The (10-10) surface plane of Sc3RuGa2Al3 (space group P-62m) (film 11.4 angstroms in thickness) was studied in DFT-r2SCAN, where its work function Φ equals 3.68 eV. Within DFT-r2SCAN, Rb substituting for Cs (site 2 of 2) in Cs3As2Cl9 (space group P-3m1) (1 in 6) is found to have a substitution energy of 0.21 eV. La incorporated on the Y sublattice (La_Y) in YRh2PtB (space group P2/m) (substitution level 1/6) was studied in MACE-MPA-0 (machine-learned potential), where its substitution energy equals 0.40 eV. A neutral Ge vacancy (site 2 of 3) in Sn2Si4C3Ge3 (space group Pm) (24-atom cell) was studied in DFT-PBEsol, where its mean density of states in a window of roughly ±0.4 eV centred on EF equals 0.207 states/eV per atom. A neutral Au-on-Ba antisite in Ba2Au5As3 (space group P-4m2) (30-atom cell, from the pure elements) was studied in DFT-r2SCAN, where its E_form equals 3.32 eV. Within DFT-r2SCAN, Na2LaTlI6 (space group R3) is found to have a lattice constant a of 8.180 angstrom and a lattice constant c of 22.48 angstrom. Within r2SCAN+D3(BJ), a sheet of 16H polytype of CdI2 (space group P6_3mc) (1L) is found to have a calculated Eg of 2.93 eV. When CdI2 (P-3m1) is measured, the band gap is 3.48 eV (an indirect gap, at 77 K, by optical absorption, on a single crystal). Within DFT-PBEsol, Ga incorporated on the Zn sublattice (Ga_Zn) (site 2 of 4) in Hf3VZn8 (space group Cm) (substitution level 1/24) is found to have a substitution energy of -0.45 eV. Within PET-OMAD-S (machine-learned potential), CuPtSb (space group F-43m) is found to have a ΔHf of -0.18 eV/atom. InGaBi2 (space group C2/m) was studied in SevenNet-0 (machine-learned potential), where its mean atomic volume equals 29.3 A^3/atom. Within DFT-r2SCAN, the (101) surface of Sr4Zn (space group I4/m) (7.5 Å film) is found to have a mean density of states in a window of roughly ±0.2 eV centred on EF of 1.080 states/eV per atom. Within PET-OMAD-S (machine-learned potential), Ti incorporated on the Nb sublattice (Ti_Nb) in Nb8Fe2PdSb4 (space group C2) (substitution level 1/16) (remark: doubtful) is found to have a substitution energy of -0.40 eV.